[GGA-PBEsol] AlN3ScY [Imm2]: theoretical Eg^dir = 1.016 eV
[GGA-PBE] alpha-quartz silica: theoretical Eg^dir = 5.968 eV; vs experiment: SiO2 (P42/mnm): optical gap 8.75 eV (single crystal, 290 K, optical absorption threshold)
[PBE0] ordered Sn0.5Si0.5C [P-4m2]: theoretical Eg^dir = 3.562 eV
[HSE06] SSe3SnZr [P3m1], +2% (0001) biaxial strain: theoretical Eg^dir = 1.666 eV